Simulation summary

Ca<sub>2</sub>MgMn<sub>2</sub>As<sub>2</sub>O<sub>2</sub> (space group R-3m); r2SCAN; volume 16.0 Å³/atom
CaY<sub>3</sub>N<sub>3</sub> (space group Pm-3m); r2SCAN; formation energy -1.35 eV/atom
BiI<sub>3</sub> (space group P-31m); r2SCAN; electronic permittivity by r2SCAN 6.09 [lab value: BiI3 (R-3): electronic permittivity 6.4 (along c)]
Rb3AgO2 (space group C2/c); r2SCAN; magnetic moment 0.00 μB/atom
Sn<sub>4</sub>As<sub>3</sub> (space group R-3m); PBE; magnetic moment 0.00 μB/atom
Nb<sub>5</sub>Pd<sub>4</sub>P<sub>4</sub> (space group I4/m); PBE; volume 15.2 Å³/atom [lab value: volume 14.86 Å³/atom (295 K, diffraction)]
ErMgF<sub>5</sub> (space group Immm); r2SCAN (remark: 4f moments left out); magnetic moment 0.00 μB/atom
Rb<sub>3</sub>YF<sub>6</sub> (space group Fm-3m); r2SCAN; density 3.49 g/cm³; energy above competing phases 66 meV/atom; cohesive energy 4.67 eV/atom
Li<sub>4</sub>FeSbO<sub>6</sub> (space group C2); r2SCAN; largest atomic moment 3.92 μB; magnetisation 0.00 T; lead of parallel spins over the best other order -4 meV per magnetic atom
Si<sub>2</sub>O<sub>3</sub>(SO<sub>4</sub>) (space group C2); PBE; computed least direct gap 5.46 eV
NaBa<sub>2</sub>Cd<sub>2</sub>Bi<sub>4</sub> (space group C2/m), spin polarisation off; r2SCAN; computed band gap 0.00 eV
VFe<sub>5</sub>AlSi (space group P4/nmm); PBE; largest atomic moment 2.51 μB; magnetisation 0.53 T; size of the spin polarisation at Fermi level 54 %; lead of parallel spins over the best other order 79 meV per magnetic atom